First-principles data

compound & space group & method & volume per atom [Å³ per atom] & observed \\
\hline
Sn2 Sr3 Zn1 & Pnma, no. 62 & DFT (r2SCAN) & 33.9 & - \\
B1 calcium monotelluride & - & DFT (r2SCAN) & 32.5 & volume 31.93 Å³/atom (diffraction) \\